Simulation summary

Task: estimate the HISS result for a (112̄0)-oriented surface of Na₄CdAs₂ (R3̄m, no. 166) (7.7 Å slab).
Answer: calculated E_g (direct) 0.968 eV

Q: What does DFT-HSE06 give for a (010)-oriented surface of Ga₃Al₂As₄Sb (Cm, no. 8) (6.1 Å slab)?
A: The calculated E_g (direct) is 1.163 eV.

Task: estimate the DFT-PBEsol result for a (100)-oriented surface of avogadrite (potassium tetrafluoroborate) (Pnma, no. 62) (8.6 Å slab).
Answer: calculated E_g (direct) 7.456 eV

Q: What does DFT-HSE06 give for a (100)-oriented surface of zinc telluride (Pmmn, no. 59) (8.6 Å slab)?
A: The calculated E_g (direct) is 2.654 eV.
Experimentally, bulk ZnTe (F-43m) has a band gap of 2.3 eV (bulk).

Task: estimate the DFT-HSE06 result for a (010)-oriented surface of Ga₂AlB₂P₅ (Cm, no. 8) (3.5 Å slab).
Answer: calculated E_g (direct) 2.496 eV

Task: estimate the N12-SX result for the (101) surface of FrCdP (P4/nmm) (8.0 Å film).
Answer: calculated E_g (direct) 0.741 eV

Task: estimate the DFT-HSE06 result for a (100)-oriented surface of Ca₄BiTe₂Br (I4/mmm, no. 139) (6.3 Å slab).
Answer: calculated E_g (direct) 2.287 eV

Q: What does HISS give for Ta₂SnO₆ (C2/m, no. 12)?
A: The calculated E_g (direct) is 4.329 eV.

Task: estimate the N12 result for a freestanding sheet of Ge₆SnTe₈ (R3̄, no. 148) (thickness 1 layer).
Answer: calculated E_g (direct) 0.417 eV

Task: estimate the HSE12s result for the (10-10) surface of InSbSe2 (R-3m) (12.0 Å film).
Answer: calculated E_g (direct) 0.446 eV

Task: estimate the r2SCAN+D3(BJ)-ATM result for a (112̄0)-oriented surface of Na₂SrO₂ (P3̄m1, no. 164) (9.4 Å slab).
Answer: calculated E_g (direct) 2.299 eV

Task: estimate the DFT-HSE06 result for a (110)-oriented surface of CsKPdH₂ (I4mm, no. 107) (9.0 Å slab).
Answer: calculated E_g (direct) 2.105 eV

Q: What does HISS+SOC give for a (010)-oriented surface of zirconia (C2/m, no. 12) (7.4 Å slab)?
A: The calculated E_g (direct) is 5.912 eV.
When bulk ZrO2 (monoclinic, P21/c) is measured, the smallest direct gap is 5.3 eV (electron energy loss spectroscopy).

Task: estimate the DFT-HSE06 result for ordered WSe₀.₅Te₁.₅ (P2₁/m, no. 11).
Answer: calculated E_g (direct) 1.313 eV

Q: What does DFT-PBEsol give for Ga₂Al₃As₄Sb (Imm2, no. 44)?
A: The calculated E_g (direct) is 0.715 eV.

Q: What does r2SCAN+D3(BJ)-ATM give for ZnAlPS (R3m, no. 160)?
A: The calculated E_g (direct) is 2.642 eV.

Task: estimate the HSE06+D3(BJ) result for Bi₄Sb₂SeTe₈ (Cm, no. 8).
Answer: calculated E_g (direct) 0.778 eV

Q: What does HISS give for the (100) surface of Cs2PbCl2Br2 (I4/mmm) (14.0 Å film)?
A: The calculated E_g (direct) is 3.891 eV.

Task: estimate the TM result for a (100)-oriented surface of K₂HOCl (P2₁/m, no. 11) (12.1 Å slab) (remark: doubtful: the run may have ended in a false, metastable or unconverged electronic or spin state).
Answer: calculated E_g (direct) 2.535 eV

Q: What does PBEsol+D3 give for a thin film exposing the (010) face of ordered GaP₀.₅As₀.₅ (t_film ≈ 14 Å, surface ∥ parent {11-20}_hex)?
A: The calculated E_g (direct) is 0.827 eV.

Q: What does r2SCAN+rVV10 give for a (112̄0)-oriented surface of TiSi₂C₃ (P3m1, no. 156) (7.8 Å slab)?
A: The calculated E_g (direct) is 0.978 eV.

Task: estimate the SCAN+rVV10 result for a (111)-oriented surface of Ra₂Sn (Fm3̄m, no. 225) (9.8 Å slab) (remark: doubtful: the gap is so narrow that the bands may be crossed or inverted).
Answer: calculated E_g (direct) 0.604 eV

Task: estimate the DFT (LDA) result for a freestanding sheet of SnPS₃ (R3̄, no. 148) (N = 2 layers).
Answer: calculated E_g (direct) 1.647 eV

Task: estimate the MS0 result for MgCuP (P6₃mc, no. 186).
Answer: calculated E_g (direct) 0.718 eV